Crystal	Space group	experiment	Method	Result
NaBaCoH6	P63mc, #186	-	r2SCAN	volume per atom 11.4 A^3/atom
Li2ThN2	P-3m1	-	an optimally tuned hybrid (PBE-based)	tuned SR EXX fraction 16.4 %; mean-square spread of the Wannier orbital chosen for optimal tuning 2.03 Å²
AgCuO2	C2/m, #12	AgCuO2 (R-3m): volume = 12.39 Å³/atom (diffraction)	r2SCAN	volume per atom 12.0 A^3/atom
Mn3As2	P42/nmc, #137	-	r²SCAN+rVV10	energy above the lowest-energy combination of other phases 22 meV per atom